Computed values

[DFT-r2SCAN] Li2ScO6I (R-3), at 8 GPa (remark: without LO-TO splitting): highest optical phonon frequency at Γ = 819 cm^-1
[DFT-HSE06] NiSi (P4/nmm) (remark: without LO-TO splitting): highest optical phonon frequency at Γ = 424 cm^-1 [expt.: NiSi (Pnma): highest zone-centre phonon = 398 cm⁻¹ (film, Raman scattering at room temperature)]
[PET-OMat-S (machine-learned potential)] Ti2BN (Cmcm) (remark: without LO-TO splitting): highest optical phonon frequency at Γ = 820 cm^-1
[DFT-PBEsol] Zr2PdAu3Al2 (P3m1) (remark: without LO-TO splitting): highest optical phonon frequency at Γ = 299 cm^-1
[MACE-MPA-0 (machine-learned potential)] ZrGe2O6 (P-31m) (remark: without LO-TO splitting): highest optical phonon frequency at Γ = 706 cm^-1
[rVV10] NbOClBr2 (C2), under uniaxial strain of -2.4% in the [100] direction, other dimensions fixed (remark: without LO-TO splitting): highest optical phonon frequency at Γ = 595 cm^-1
[DFT-r2SCAN] MnIr2 (Cmmm), under uniaxial strain of +3.6% in the [010] direction, other dimensions fixed (remark: without LO-TO splitting): highest optical phonon frequency at Γ = 230 cm^-1
[DFT-r2SCAN] SnO2 (Pbca), +1.5% biaxial strain in the (001) plane, other dimensions held (remark: without LO-TO splitting): highest optical phonon frequency at Γ = 703 cm^-1 [expt.: unstrained SnO2 (P42/mnm): highest zone-centre phonon = 781 cm⁻¹ (Raman)]